Simulation summary

Compound, Space group, System, Functional, Remark, Result, measured
KPbCoH6, Cm, -, optB86b-vdW, doubtful, electron effective mass 0.85 m₀, -
CH3F, P21/c, -, rVV10, -, electron effective mass 1.07 m₀, -
NiSn, C2/m, -, r2SCAN, -, elastic Debye temperature θD 342.9 K, -
Pd₅Au₂Cu, I4/mmm, -, PBEsol, -, average volume per atom 14.8 Å³ per atom, -
Ba₂SrWSe₆, C2/m, -, HSE06, -, ρ 5.598 g/cm3; average nearest-neighbour interatomic distance 2.705 Å; a 12.63 Å; cell parameter along the b axis 7.362 Å; c-axis length 7.757 Å; lattice parameter β (conventional cell) 123.0 degrees, -
GeP, Cmc21, -, SevenNet-0+D3(BJ) (machine-learned potential), doubtful: it relaxed to a cell whose proportions differ from the given one's by over 8%, average volume per atom 20.8 Å³ per atom, "GeP (C2/m): volume = 20.75 Å³/atom (90 K, diffraction)"
IrCu₆, C2/m, -, r2SCAN, -, calculated bandgap energy 0.00 eV, -
Sn₃Pb₂Si, P3m1, -, PET-OMAD-S (machine-learned potential), -, E_form 0.21 eV per atom, -
ScLaAl2O6, P-3m1, -, SevenNet-l3i5+D3(BJ) (machine-learned potential), -, elastic constant C44 117.0 GPa; Poisson's ratio (Hill) 0.326; longitudinal acoustic velocity (polycrystalline average) 7.266 km s⁻¹; vt (polycrystal) 3.691 km s⁻¹; elastic Debye temperature θD 541.3 K, -
Mg₂HgZnSeTe₃, Pmm2, -, LDA, -, E_form -0.60 eV per atom, -
BaSrSnO₄, Cmc2₁, -, PBEsol, -, calculated Eg^dir 2.878 eV, -
CdHgSTe, P3m1, +1.5% (112̄0) biaxial strain, PET-MAD-S 1.6 (machine-learned potential), -, average volume per atom 30.7 Å³ per atom, -
CdZnGe₂As₄, I4̄, uniaxially strained by +1.6% along [001], TPSSh, -, calculated bandgap energy 0.56 eV, -
Mn3Co2PtNi2, Fmmm, -, PBEsol, doubtful, ρ 10.83 g/cm3; average nearest-neighbour interatomic distance 2.507 Å; a 7.065 Å; cell parameter along the b axis 7.116 Å; c-axis length 7.262 Å; average Mn-site bond length (12 nearest neighbors) 2.527 Å, -
orthorhombic LaTiO3, Pnma, +2.25% shear strain between [010] and [001], r2SCAN, -, average nearest-neighbour interatomic distance 2.102 Å; shortest La–neighbor distance in the first coordination shell 2.469 Å; longest La bond length in the first coordination shell 2.753 Å, -
Ta4V3CrFe4, P2/m, -, PET-OMat-S (machine-learned potential), -, E_form -0.21 eV per atom, -
distrontium stannate (Sr₂SnO₄), P2₁/c, -, PBEsol, -, calculated Eg^dir 2.389 eV, "Sr2SnO4 (Cmce): optical gap = 4.6 eV (roughly, at an unstated temperature, by optical absorption)"
MgZnSn₂Sb₄, I4̄, -, PBEsol, -, E_form -0.05 eV per atom, -
CsRbIrCl4Br2, I-4m2, +3.6% biaxial strain in the (001) plane, AM05, -, spin polarization near the Fermi level -61.78 %; maximum site-projected spin moment 0.567 Bohr magnetons, -
MgMn3SeTe3, Amm2, on the lattice of MgZn3SeTe3, PBEsol+DMFT, -, calculated bandgap energy 2.44 eV, -
dipotassium pentaselenide (K₂Se₅), C2/m, -, HSE06, -, calculated Eg^dir 1.734 eV, -
beta-BBO (barium metaborate), -, uniaxially strained by +1% along [0001], r2SCAN, -, average lateral strain -0.136 %, -
Sr2Sc2O5, P4/mmm, -, HSE06, -, calculated Eg^dir 3.501 eV, -
Li₁₀SiP₂Se₁₂, P4₂mc, uniaxially strained by -1% along [100], PBEsol, -, energy difference ΔE with respect to the unstrained lattice 0.185 meV atom⁻¹; tension-positive uniaxial stress -0.273 GPa, -